Computed values

crystal & symmetry & system & functional & remark & result & experiment \\
\hline
In2AlPSb2 & C2/m & at 4 GPa & PBE & - & density of states within about 0.4 eV of the Fermi level 0.303 states/eV per atom & - \\
ordered Mo$_{0.25}$W$_{0.75}$ & Fm-3m, No. 225 & - & PBE & - & density of states within about 0.2 eV of the Fermi level 0.523 states/eV per atom & - \\
ordered MoSe$_{1.75}$Te$_{0.25}$ & Cm, No. 8 & - & optB88-vdW & - & lowest optical phonon at the zone centre (negative if imaginary) 94.69 cm⁻¹ & - \\
wurtzite ZnO & P63mc & -0.5% uniaxial strain along [11-20] & PBEsol & without LO-TO splitting & highest zone-center phonon 534 cm-1 & ZnO (P63mc): highest zone-centre phonon 552 cm⁻¹ (the silent B1 mode, at 10 K, by inelastic neutron scattering, on a single crystal) \\
zinc silicon nitride (ZnSiN$_{2}$) & P3m1, No. 156 & - & GW (G0W0@PBEsol) & - & calculated smallest direct gap 1.757 eV & - \\
LaAu & Cmcm, No. 63 & - & r2SCAN & - & density of states within about 0.2 eV of the Fermi level 0.672 states/eV per atom; mean Fermi velocity 4.757 10⁵ m/s & - \\
Cs$_{3}$ZnCl$_{5}$ & I4/mcm, No. 140 & [100] axis strained uniaxially by +1.5% & HSE06@PBE & - & calculated smallest direct gap 5.848 eV & - \\
cubic barium titanate & - & +1% (001) biaxial strain & LAK & - & calculated smallest direct gap 2.394 eV & unstrained BaTiO3 (Pm-3m): band gap 3.41 eV (thermal gap from high-temperature equilibrium conductivity (above 600 C), conductivity minimum vs PO2) \\
RbMn2AsSe & I-4m2 & - & SCAN & not the ground state & density of states within about 0.2 eV of the Fermi level 0.509 states/eV per atom; spin polarisation near the Fermi level -41.71 %; largest spin moment on one atom 4.227 μB & - \\
AlGaO$_{3}$ & R-3, No. 148 & -1.5% (0001) biaxial strain & PBEsol & - & electron effective mass 0.33 m_e & - \\
FeCoPtNi$_{5}$ & P4/mmm, No. 123 & - & PBE & - & lattice constant a 3.602 Å; lattice constant c 7.198 Å; density 10.73 g/cm³; mean distance to the nearest neighbour 2.512 Å; shortest distance from Ni to its first shell of neighbours 2.500 Å; longest distance from Ni to its first shell of neighbours 2.593 Å & - \\
InGaBP$_{3}$ & P3m1, No. 156 & - & HSE06 & - & calculated band gap 0.9 eV & - \\
ordered In$_{0.5}$Ga$_{0.5}$P & P3m1, No. 156 & +1.6% biaxial strain in (0001), no Poisson relaxation & PBEsol & without LO-TO splitting & highest zone-center phonon 341 cm-1 & unstrained In0.5Ga0.5P (alloy, F-43m): highest zone-centre phonon 372 cm⁻¹ (infrared transmission) \\
β-Si3N4 & P63/m & -0.8% biaxial strain in the (0001) plane & GFN1-xTB (tight binding) & - & energy relative to the unstrained cell 1.859 meV/atom; mean in-plane stress, positive in tension -3.316 GPa & - \\
calcium metaantimonate (CaSb$_{2}$O$_{6}$) & P-31m, No. 162 & in the unit cell of PbSb$_{2}$O$_{6}$ & revPBE & - & calculated band gap 2.8 eV & unstrained CaSb2O6 (layered structure, P-31m): band gap 3.6 eV \\
Ta$_{4}$Mo$_{2}$RuCo & R-3m, No. 166 & +2% biaxial strain in (0001), no Poisson relaxation & PBE & - & density of states within about 0.2 eV of the Fermi level 0.442 states/eV per atom; spin polarisation near the Fermi level 46.23 %; largest spin moment on one atom 1.159 μB & - \\
MnFe2 & Fmmm & +0.8% biaxial strain in the (010) plane & PET-OMat-S (machine-learned potential) & - & volume 11 Å³/atom & - \\
Cu$_{6}$SeS$_{5}$ & Cm, No. 8 & - & WC & - & density of states within about 0.4 eV of the Fermi level 0.347 states/eV per atom & - \\
SnGe2SiO8 & Cmmm & - & WC & doubtful: it includes the strain energy of another functional's geometry & formation energy -1.9 eV/atom & - \\
LaSi$_{2}$TaO$_{8}$ & I-4m2, No. 119 & at 7.5 gigapascals & r2SCAN & without LO-TO splitting & highest zone-center phonon 1097 cm-1 & - \\
indium monosulfide (InS) & C2/m, No. 12 & -1% (001) biaxial strain & PBE+D3(BJ) & - & lattice constant a 11.57 Å; lattice constant b 3.933 Å; lattice constant c 4.341 Å; density 5.289 g/cm³; mean distance to the nearest neighbour 2.552 Å; shortest distance from In to its first shell of neighbours 2.552 Å & unstrained InS (Pnnm): density 5.18 g/cm³ \\
Ga$_{5}$AlP$_{6}$ & P3m1, No. 156 & under +4.5% shear between [0001] and [1-100] & GFN1-xTB (tight binding) & - & energy relative to the unstrained cell 4.575 meV/atom; shear stress 1.454 GPa & - \\
Hg$_{3}$Sb$_{2}$ & Pn-3m, No. 224 & in the unit cell of Cd$_{3}$Sb$_{2}$ & r2SCAN & doubtful & density of states within about 0.2 eV of the Fermi level 0.393 states/eV per atom & - \\
ordered Si$_{2}$Ge$_{0.5}$Sn$_{0.5}$C & Pm, No. 6 & +4.5% biaxial strain in (100), no Poisson relaxation & PBEsol & - & mean distance to the nearest neighbour 2.017 Å; shortest distance from Sn to its first shell of neighbours 2.253 Å; longest distance from Sn to its first shell of neighbours 2.253 Å & - \\